Computed values

Calculations on ZrCl4 (space group P2/c) (-3% uniaxial strain along [010]) with PBE+D3(BJ) yield an ε_s of 6.3.

Calculations on K1 S2 Y1 (space group R-3m, No. 166) with GGA-PBEsol yield a V/N of 25.0 Å^3/atom. Experimentally, it has a volume of 25.54 Å³/atom (293 K, diffraction).

With revTPSS, we obtain for La2 O9 Si3 (space group P63/m, No. 176) a calculated lowest direct bandgap of 4.838 eV.

With rSCAN, we obtain for As2 Nb3 P2 Ta1 (space group Pmm2, No. 25) (remark: doubtful: it includes the strain energy of another functional's geometry) a heat of formation of -0.92 eV/atom.

With GGA-PBE, we obtain for Fe3 Ni5 (space group Pmm2, No. 25) ((001) biaxial strain, ε = +1%) a V/N of 11.4 Å^3/atom.

With PW91, we obtain for SnGeN2 (space group Ima2) (+1% biaxial strain in the (001) plane) a harmonic average of the effective mass of holes over crystal directions of 0.627 mₑ, a strain energy per atom of 1.915 meV/atom and an average in-plane stress (tensile positive) of 2.010 GPa.

Calculations on Mn1 O4 Tl1 Y1 (space group P4/nmm, No. 129) with PBE+U yield a lattice parameter a of 3.727 Å and a cell parameter along the c axis of 14.56 Å.

With MACE-MPA-0 (machine-learned potential), we obtain for SiGe (space group Pmma) a V/N of 21.7 Å^3/atom.

Calculations on Al1 In1 N2 (space group P-6m2, No. 187) with r2SCAN meta-GGA yield a heat of formation of -0.45 eV/atom.

Calculations on C2 Hf1 Si1 (space group P63mc, No. 186) ((0001) biaxial strain, ε_∥ = +1.5%, ε_⊥ = 0) with DFT-LDA yield a strain energy per atom of 7.034 meV/atom and an average in-plane stress (tensile positive) of 5.794 GPa.

With r2SCAN meta-GGA, we obtain for GST124 (GeSb2Te4) (space group I-4m2, No. 119) a heat of formation of 0.01 eV/atom. Experimentally, GeSb2Te4 (phase not stated) has a formation enthalpy of -92 kJ/mol.

With SevenNet-l3i5 (machine-learned potential), we obtain for Li1 Rh1 (space group P-6m2, No. 187) ((0001) biaxial strain, ε = -2%) a V/N of 13.1 Å^3/atom.

Calculations on Ag3 Fe3 Se4 (space group Cm, No. 8) with PET-OMat-S (machine-learned potential) yield a minimum optical phonon frequency ω_min at the Γ point (imaginary modes negative) of 36.14 cm-1.

Calculations on CsKPtF6 (space group F-43m) (+3% uniaxial strain along [111], other dimensions held) with GGA-PBE yield a calculated lowest direct bandgap of 2.661 eV.

Calculations on thorianite (thorium dioxide) ((001) biaxial strain, ε = -2%) with r²SCANh+SOC yield a calculated lowest direct bandgap of 5.873 eV. In experiments on unstrained ThO2 (fluorite (cubic), Fm-3m), the band gap is 5.4 eV (single crystal, spectroscopic ellipsometry).

With PBE+D3(BJ), we obtain for Al1 Ga2 In2 Sb5 (space group Imm2, No. 44) ((001) biaxial strain, ε = +3%) a V/N of 32.6 Å^3/atom.

With GGA-PBEsol, we obtain for AlSc2InN4 (space group I4/mmm) a density ρ of 5.473 g cm⁻³, an average nearest-neighbor distance ⟨d_NN⟩ of 2.144 Å, a lattice parameter a of 4.436 Å, a cell parameter along the c axis of 8.874 Å and an average nearest-neighbor distance at the 6-coordinate Al site of 2.152 Å.

Calculations on hafnium germanate (HfGeO4) (space group P-4m2, No. 115) with MACE-MPA-0 (machine-learned potential) yield a c11 of 271.7 GPa, a c12 of 268.9 GPa, a c13 of 64.09 GPa, a c33 of 162.9 GPa and a c44 of -299.5 GPa.

With GGA-PBEsol, we obtain for Al8 Sr1 Zr1 (space group C2/m, No. 12) a V/N of 19.9 Å^3/atom.

Calculations on Nb1 Se8 Ta1 W2 (space group Pmm2, No. 25) ((010) biaxial strain, ε = -1.6%) with rev-vdW-DF2 yield a lattice parameter a of 3.319 Å, a cell parameter along the b axis of 13.04 Å, a cell parameter along the c axis of 5.758 Å, a density ρ of 8.488 g cm⁻³, an average nearest-neighbor distance ⟨d_NN⟩ of 2.563 Å and a shortest bond length from Ta to its first coordination sphere of 2.573 Å.

Calculations on LiH2OCl (space group Cmcm) with WC yield a minimum optical phonon frequency ω_min at the Γ point (imaginary modes negative) of 87.36 cm-1.

With GW (G0W0@PBEsol), we obtain for calcium nitride hydride (Ca2NH) (space group P-3m1, No. 164) (lattice parameters set to Ca2NF values) a calculated bandgap energy of 2.57 eV.

Calculations on Au3Cu3Sn2 (space group Amm2) with DFT-LDA yield a lattice parameter a of 4.239 Å, a cell parameter along the b axis of 6.021 Å, a cell parameter along the c axis of 10.10 Å, a density ρ of 13.13 g cm⁻³, an average nearest-neighbor distance ⟨d_NN⟩ of 2.616 Å and a shortest bond length from Au to its first coordination sphere of 2.642 Å.

With PET-OMAD-S+D3(BJ) (machine-learned potential), we obtain for Al2 In1 N4 Y1 (space group R3m, No. 160) (remark: without LO-TO splitting) a highest Γ-point phonon frequency of 704 cm-1.

Calculations on Cd2 S1 Se1 (space group P3m1, No. 156) (at a pressure of 0.5 GPa) with SevenNet-l3i5 (machine-learned potential) yield a minimum optical phonon frequency ω_min at the Γ point (imaginary modes negative) of 37.73 cm-1.

Calculations on Ga2 Se1 Te1 (space group P-3m1, No. 164) ((0001) biaxial strain, ε = +2%) with MACE-MPA-0+D3(BJ) (machine-learned potential) yield a strain energy per atom of 5.502 meV/atom and an average in-plane stress (tensile positive) of 1.591 GPa.

Calculations on Bi1 S3 Sb1 (space group C2/m, No. 12) with rVV10 yield a V/N of 26.3 Å^3/atom.

Calculations on Ge1 O4 Sn1 (space group P21/c, No. 14) with PET-MAD-S 1.6 (machine-learned potential) (remark: without LO-TO splitting) yield a highest Γ-point phonon frequency of 800 cm-1.

With PET-OMAD-S+D3(BJ) (machine-learned potential), we obtain for Ga1 In1 S2 (space group P-3m1, No. 164) ((0001) biaxial strain, ε = -0.75%) a strain energy per atom of 0.899 meV/atom and an average in-plane stress (tensile positive) of -0.869 GPa.

Calculations on Sb1 Te4 V1 (space group Pmn21, No. 31) ((001) biaxial strain, ε = -1%) with PBE+D3(BJ) yield a V/N of 26.1 Å^3/atom.

Calculations on VN (space group Fm-3m) with GGA-PBEsol yield a N(E_F) of 0.854 states/eV per atom, a Fermi velocity averaged over the Fermi surface of 4.595 10⁵ m/s, a shear modulus (VRH average) of 178.4 GPa, a Hill-averaged Young's modulus of 456.6 GPa, a c11 of 696.6 GPa and a c12 of 170.1 GPa. Experimentally, it has a shear modulus of 142 GPa (NaCl type) and a Young's modulus of 380 GPa (cubic, 298 K). Experimentally, VN (Fm-3m) has a C11 of 533 GPa (film, line-focus acoustic microscopy). Experimentally, VN (cubic, Fm-3m) has a C12 of 121 GPa (epitaxial single-crystal film on MgO(001), 1.2 um thick, SAW velocity directional variation).

With GGA-PBE, we obtain for Hf1 Mo1 O8 Ti1 W1 (space group Pmmm, No. 47) ((100) biaxial strain, ε_∥ = +2%, ε_⊥ = 0) (remark: doubtful: the average over energy may be far from the value at the Fermi level itself, and can even change the other way) a D(E) averaged from about 0.4 eV below to about 0.4 eV above E_F of 0.482 states/eV per atom.